Q: What does PET-OMat-S (machine-learned potential) give for IrNiAs [P4/nmm]?
A: The ΔH_f is -0.07 eV per atom.

Q: What does PET-MAD-S 1.6 (machine-learned potential) give for NbW2Ga6 [C222]?
A: The mean atomic volume is 15.5 A^3/atom.

In experiments on PrCoGa (Pnma), a = 6.757, b = 4.598, c = 7.405 Å (diffraction, on the paper's own axes).
Task: estimate the PBE result for PrCoGa [Pnma].
Answer: lattice constant a 7.414 Å, lattice constant b 4.591 Å and c 6.800 Å

Q: What does LDA give for InGa5As3Bi3 [P3m1] (on the lattice of InGa5As3Sb3)?
A: The theoretical E_g is 0.00 eV.

Q: What does PBEsol give for PbSO3 [P21/m] (+2.25% biaxial strain in the (010) plane, other dimensions held)?
A: The conduction-band effective mass is 0.63 m_0.

Q: What does PET-OMat-S (machine-learned potential) give for SrAl2Te4 [I422] (on the lattice of BaAl2Te4)?
A: The B_0 is 16 GPa.

Q: What does optB86b-vdW give for Ge2SiC [P-4m2] (+1% (100) biaxial strain)?
A: The theoretical E_g is 0.00 eV.

Q: What does PBEsol give for CrTiCN [Cm] (applied [001]–[010] shear of +3.6%)?
A: The average nearest-neighbour interatomic distance is 2.040 Å, the shortest bond length from Ti to its first coordination sphere is 2.068 Å and the longest Ti bond length in the first coordination shell is 2.128 Å.

Q: What does PBEsol give for Ni8GeSi7 [Pm] (+3.6% uniaxial strain along [001])?
A: The average DOS within approximately ±0.4 eV of the Fermi level is 0.324 states/eV per atom.

Q: What does PBEsol give for BaAl2HfO6 [Imm2] (remark: doubtful: it includes the strain energy of another functional's geometry)?
A: The ΔH_f is -2.99 eV per atom.

Q: What does PBE give for lithiophilite (LMP)?
A: The longest P bond length in the first coordination shell is 1.573 Å.

Q: What does PBEsol give for In3Al3Sb3PAs2 [Cm] (pressure: 1.5 GPa)?
A: The lattice constant a is 15.85 Å, the lattice constant b is 4.223 Å, the c is 10.12 Å, the ρ is 4.954 g/cm3, the average nearest-neighbour interatomic distance is 2.543 Å and the shortest bond length from Al to its first coordination sphere is 2.393 Å.

Task: estimate the r2SCAN+rVV10 result for ordered W0.5Mo0.5O2 [Cm].
Answer: hole effective mass m_h* harmonically averaged over directions 0.486 m_0

Task: estimate the r2SCAN+D3(BJ) result for In3GaTe2Se2 [P3m1] (+2.4% (0001) biaxial strain).
Answer: strain component in the direction normal to (0001) -1.545 %

Measurements on In2O3 (Ia-3) find a highest zone-centre phonon of 636 cm⁻¹ (at 10 K, by Raman spectroscopy, on a single crystal).
Task: estimate the PBEsol result for Rh2O3(II)-type indium sesquioxide (remark: without LO-TO splitting).
Answer: maximum zone-center phonon frequency (no LO-TO splitting) 598 cm^-1

Q: What does PBEsol give for LaCoPdSi2 [I-4m2]?
A: The average DOS within approximately ±0.2 eV of the Fermi level is 0.604 states/eV per atom, the degree of spin polarisation around E_F is -2.68 % and the maximum local spin moment is 0.946 μB.

Q: What does GW (G0W0@PBE) give for SrHF (strontium hydride fluoride) [F-43m] (-0.75% (001) biaxial strain)?
A: The theoretical E_g is 7.38 eV.

Q: What does vdW-DF-C09 give for CdMnSSe [P3m1] (AFM stacking of FM (10-11) layers)?
A: The net magnetization is 0.00 μB per atom.

Task: estimate the PBEsol0 result for Li2MoF6 (lithium hexafluoromolybdate(IV)) [P4_2/mnm].
Answer: theoretical E_g 2.90 eV

Task: estimate the PBE result for Sr2WReO6 [Fm-3m].
Answer: average DOS within approximately ±0.2 eV of the Fermi level 0.308 states/eV per atom

Task: estimate the PBEsol result for Cu2ScAlO4 [P-3m1].
Answer: ΔH_f -2.23 eV per atom

Task: estimate the rev-vdW-DF2 result for Ge2ScGaS5 [P3m1] (pressure: 4 GPa).
Answer: volumetric change -6.399 %

Task: estimate the optB88-vdW result for Cs2MnFeS4 [Imm2] (-2% (001) biaxial strain) (remark: not the ground state).
Answer: maximum local spin moment 2.210 μB

Task: estimate the r2SCAN+D3(BJ) result for W3MoS4Te4 [Pm] (+1% strain applied along the [010] axis).
Answer: mean atomic volume 22.3 A^3/atom